First-principles data

r2SCAN+rVV10 gives trigonal Ge3S2Se3Te in P3m1 (remark: without LO-TO splitting) a highest zone-center phonon frequency of 364 cm⁻¹.
HSE06+D3(BJ) predicts that Sn2S2SeTe in P3m1 (+1% uniaxial strain along [1-100]) has a volume of 24.4 Å³ per atom.
PET-OMat-S (machine-learned potential) gives L-Mg2NF ((110)-plane biaxial strain: -2%) a volume of 10.9 Å³ per atom. As measured, unstrained Mg2NF (I41/amd) has a volume of 11.00 Å³/atom (diffraction).
HSE06 predicts that triclinic SnTiSiGeO7 in P1 (remark: without LO-TO splitting) has a highest zone-center phonon frequency of 951 cm⁻¹.
TM predicts that δ-Pd2Al3 has a density of states within about 0.2 eV of the Fermi level of 0.239 states/eV per atom.
r2SCAN predicts that tetragonal Ba4ZnIn in P4/mmm (at the lattice parameters of Sr4ZnIn) has a resistivity times mean free path, ρλ (along c) of 88.31 10⁻¹⁶ Ω m².
MACE-MPA-0 (machine-learned potential) gives trigonal BaNiBiO6 in P312 a shear modulus (Hill average) of 30.81 GPa, a Young's modulus (Hill average) of 82.00 GPa, an elastic constant C11 of 149.2 GPa, an elastic constant C12 of 79.49 GPa, an elastic constant C13 of 51.18 GPa and an elastic constant C33 of 96.05 GPa.
EAM (force field) predicts that AlZr2Au3 in P4/mmm has a volume of 20.0 Å³ per atom.
r2SCAN predicts that rhombohedral CsClI6 in R-3m has a mean electron effective mass of 0.38 electron masses.
rVV10 predicts that trigonal BeMn2O8 in P-3m1 has a mean electron effective mass of 2.59 electron masses.
PBEsol predicts that tetragonal Ti2Au3Ag in P4mm (at the lattice parameters of Sc2Au3Ag) has a mean distance to the nearest neighbour of 2.849 Å and a mean distance from the Ti site to its 10 nearest neighbours of 2.878 Å.
PBEsol gives fluorite-type SrCl2 in Fm-3m (+1.2% biaxial strain in the (111) plane) (remark: without LO-TO splitting) a highest zone-center phonon frequency of 179 cm⁻¹.
MS-PBEl gives hexagonal NbCd2 in P6/mmm a formation energy of 0.31 eV per atom.
r2SCAN predicts that CaFe2O4-type SrIn2O4 (-1.2% axial strain in the [001] direction) has a lowest optical phonon at the zone centre (negative if imaginary) of 71.63 cm⁻¹, a mean electronic relative permittivity of 4.179 and a long-wavelength refractive index (mean over directions) of 2.044.
HSE06 gives trigonal ordered AlP0.75As0.25 in P3m1 a density of 2.712 g/cm³, a mean distance to the nearest neighbour of 2.385 Å, a lattice constant a of 3.901 Å, a lattice constant c of 12.81 Å and a mean distance from the Al site to its 4 nearest neighbours of 2.394 Å.
TM predicts that rhombohedral KCu2BiCl6 in R-3 has a volume of 27.7 Å³ per atom.
HISS predicts that orthorhombic TiNiAl4 in Amm2 has a calculated band gap of 0.00 eV.
r2SCAN+D3(BJ) gives rhombohedral ZrSn3S8 in R-3m (at the lattice parameters of ZrSn3Se8) (remark: without LO-TO splitting) a highest zone-center phonon frequency of 313 cm⁻¹.
PBEsol predicts that tetragonal Zr2SiGeO8 in I-4m2 ((110)-plane biaxial strain: +2%) (remark: without LO-TO splitting) has a highest zone-center phonon frequency of 927 cm⁻¹.
rVV10 predicts that Fe2Ga2S5 in P-3m1 (+1.2% uniaxial strain along [11-20]) (remark: not the ground state) has a net magnetic moment of 0.79 μB per atom.
PBEsol gives rhombohedral CdSnO3 in R-3c a volume of 12.3 Å³ per atom.
BLYP predicts that orthorhombic TiAgB in Cmcm (under biaxial strain of +2.4% in the (100) plane, other dimensions fixed) has a calculated band gap of 0.00 eV.
r2SCAN predicts that LaFe2Si in R-3m has a formation energy of -0.25 eV per atom.
r2SCAN predicts that rhombohedral Sc2RuCo3 in R-3m has a lattice constant a of 4.951 Å, a lattice constant c of 12.29 Å, a density of 7.021 g/cm³ and a mean distance to the nearest neighbour of 2.622 Å.